Crystal; Symmetry; Case; lab value; Theory; Mean atomic volume [Å3/atom]
Bi2InS4Cl; C2/m; -; -; r2SCAN+rVV10; 23.2
Mg7RuBe8Si16P32; P1, no. 1; -; -; HSEsol; 18.2
M-yttrium orthotantalate; -; -; YTaO4 (P2/c): volume 12.21 Å³/atom (diffraction); DFT-HSE06; 12.2
CaHf4N6; Cmcm, no. 63; -; -; DFT-r2SCAN; 12.7
FeRhAl2; P4/mmm, no. 123; -; -; DFT-r2SCAN; 12.9
beryllium diphosphide (BeP2); C2/c, no. 15; -; -; DFT-HSE06; 15.7
Sc2PdIn; P4/mmm, no. 123; -; -; DFT-r2SCAN; 20.2
MgCd2Se3; Cc, no. 9; -; -; r2SCAN+rVV10; 27.6
Mg2ZnO3; Immm, no. 71; -; -; DFT-r2SCAN; 9.4
Al9As8N; P1, no. 1; -; -; DFT-r2SCAN; 21.0
Hf27N26; Fm-3m; no spin; -; DFT-r2SCAN; 11.8
Cu2ZnSiTeSe3; Cm, no. 8; -; -; HSE06+D3; 21.7